Simulation summary

alpha-ZnP2 [P4_32_12, tetragonal] (-2.25% uniaxial deformation along [001], cell otherwise fixed) was studied in DFT-HSE06, where its calculated bandgap equals 2.10 eV. As measured, unstrained ZnP2 (P41212) has a band gap of 2.21 eV (optical spectra).
Within DFT-r2SCAN, A-type Y2O3 is found to have a calculated bandgap of 4.69 eV. In the lab, Y2O3 (Ia-3) shows a band gap of 5.6 eV (approximate).
Within HSE12s, CrHf5 [Cmmm, orthorhombic] is found to have a calculated bandgap of 0.00 eV.
La5C [R-3m] was studied in HSE06+D3(BJ), where its calculated bandgap equals 0.00 eV.